First-principles data

## ZnO2 [Pa-3], +3% biaxial strain in the (001) plane
HSE results
crystallographic density Dx: 5.365 g/cm^3
mean NN distance: 1.657 angstrom
minimum distance from O to its nearest neighbors: 1.456 angstrom
maximum first-shell O–neighbour separation r_max: 1.456 angstrom
lattice strain Δd/d0 of the (001) planes: -2.539 %
expt.: unstrained ZnO2 (Pa-3): density = 5.5 g/cm³

## CsGaSe2 [C2]
r2SCAN+D3(BJ)-ATM results
effective mass of electrons: 0.32 m_e

## Li3Te4V [P-43m]
PET-OMAD-S+D3(BJ) (machine-learned potential) results
remark: without LO-TO splitting
maximum zone-center phonon frequency (no LO-TO splitting): 451 cm^-1

## BaFGaSi [P4/nmm]
PET-MAD-S 1.6 (machine-learned potential) results
compression modulus: 52 GPa

## wurtzite zinc(II) oxide [P63mc], ε_biax = -1.5% in the (10-10) plane
r2SCAN+D4 results
average volume per atom: 12 A^3/atom
expt.: unstrained ZnO (P63mc): volume = 11.90 Å³/atom (298 K, diffraction)

## BaCa3Mg6Sr2 [C2/m]
HSE results
ΔEf: 0.0 eV atom⁻¹

## AuCu2Mg3 [P-3m1]
GGA-PBEsol results
frequency of the lowest Γ-point optical mode (negative values denote imaginary frequencies): 76.31 cm^-1
e-ph resistivity at room temperature (I ∥ ab): 5.663 μΩ·cm
c-axis electron-phonon resistivity at room temperature: 5.660 μΩ·cm
electron-phonon mass enhancement parameter λ: 0.314
mean free path of electrons at room temperature: 17.55 nm

## BaCdSn2Se4 [C2/m]
r²SCAN results
calculated direct band gap: 1.442 eV

## AgAu2Cu2 [C2/c]
PET-OMat-S (machine-learned potential) results
compression modulus: 126 GPa

## Pd3Ta [I4/mmm], at the lattice parameters of TaNi3
DFT-LDA results
density of states within about 0.2 eV of the Fermi energy: 0.289 states/eV per atom
Fermi-surface average of vF: 6.289 10⁵ m/s

## orthorhombic zinc silicon nitride
r2SCAN+D3(BJ)-ATM results
frequency of the lowest Γ-point optical mode (negative values denote imaginary frequencies): 145.8 cm^-1
orientationally averaged electronic relative permittivity εr,∞: 4.782
directionally averaged long-wavelength refractive index: 2.187
expt.: ZnSiN2 (Pna21): refractive index = 2.205 (film, at 676.4 nm, along c, TE max guided mode, assumed to be n_z)

## Ni5Zr [Cmmm], uniaxial [010] strain of +0.8%
r²SCAN results
frequency of the lowest Γ-point optical mode (negative values denote imaginary frequencies): 135.7 cm^-1